Computed values

Within r2SCAN+rVV10 shifted to the HSE06 gap, AgSbCl6 in C2/m is found to have a n(0) of 2.04, a high-frequency relative permittivity of 4.15, a refractive index at a wavelength of 589 nm of 2.19, a double refraction at long wavelengths of 0.302, a Δn at 589 nm of 0.498 and a direct absorption onset at α = 1 μm⁻¹ of 3.08 eV.
orthorhombic lanthanum scandate was studied in r2SCAN shifted to the HSE06 gap, where its n(0) equals 2.04, its high-frequency relative permittivity equals 4.17, its refractive index at a wavelength of 589 nm equals 2.08, its double refraction at long wavelengths equals 0.034, its Δn at 589 nm equals 0.036 and its Vd equals 42. Experimentally, LaScO3 (Pnma) has a refractive index of 2.11 (film, ellipsometry at 400 nm).
Y4SeS5 in Immm was studied in r2SCAN+rVV10 shifted to the HSE06 gap, where its n(0) equals 2.47, its high-frequency relative permittivity equals 6.09, its refractive index at a wavelength of 589 nm equals 2.64, its double refraction at long wavelengths equals 0.062, its Δn at 589 nm equals 0.130 and its direct absorption onset at α = 1 μm⁻¹ equals 2.37 eV.
Li2TlMnCl8 in P-1 was studied in r2SCAN+U shifted to the HSE06 gap, where its n(0) equals 1.96, its high-frequency relative permittivity equals 3.83, its refractive index at a wavelength of 589 nm equals 2.21, its double refraction at long wavelengths equals 0.332, its Δn at 589 nm equals 0.728 and its direct absorption onset at α = 1 μm⁻¹ equals 2.15 eV.